Simulation summary

crystal, symmetry, system, theory, remark, result, experimental value
MnCu2AgSe4, P1, -, DFT (PBEsol), -, electronic density of states near the Fermi level (within about 0.4 eV) 0.535 states/eV per atom; spin polarization near the Fermi level 44.86 %; maximum spin magnetic moment on a single atom 2.681 μ_B; ΔE relative to the I-42m configuration 5.727 meV per atom, -
V3Se4Te2, P3m1, ferromagnetic, DFT-LDA, -, electronic density of states near the Fermi level (within about 0.4 eV) 0.755 states/eV per atom; spin polarization near the Fermi level -9.17 %; maximum spin magnetic moment on a single atom 0.654 μ_B, -
Zr2Si, Pnma, "(001) biaxial strain, ε = -1.2%", mBEEF, -, electronic density of states near the Fermi level (within about 0.4 eV) 0.957 states/eV per atom, -
Si6S5, C2/m, -, DFT (PBEsol), -, electronic density of states near the Fermi level (within about 0.4 eV) 0.313 states/eV per atom, -
Ga3Np, P4/mmm, "+2.25% [110] uniaxial strain, lateral dimensions fixed", hybrid DFT (HSE06), not the ground state, electronic density of states near the Fermi level (within about 0.4 eV) 0.343 states/eV per atom; maximum spin magnetic moment on a single atom 3.540 μ_B, "unstrained Ga3Np (Pm-3m): ordered moment = 1.5 μB (for Np, Mössbauer spectroscopy)"
Pu2InGe, P4/mmm, -, WC, not the ground state, electronic density of states near the Fermi level (within about 0.4 eV) 2.301 states/eV per atom; maximum spin magnetic moment on a single atom 4.911 μ_B, -
ZrW2AlC2, P63/mmc, -, TASK, -, electronic density of states near the Fermi level (within about 0.4 eV) 0.418 states/eV per atom, -
Bi2Ba3O7, I4/mmm, "biaxially strained by +3% in the (001) plane, cell otherwise fixed", DFT (PBEsol), -, electronic density of states near the Fermi level (within about 0.4 eV) 0.155 states/eV per atom; energy difference ΔE with respect to the unstrained lattice 20.43 meV per atom; mean biaxial stress (tension positive) 6.032 GPa, -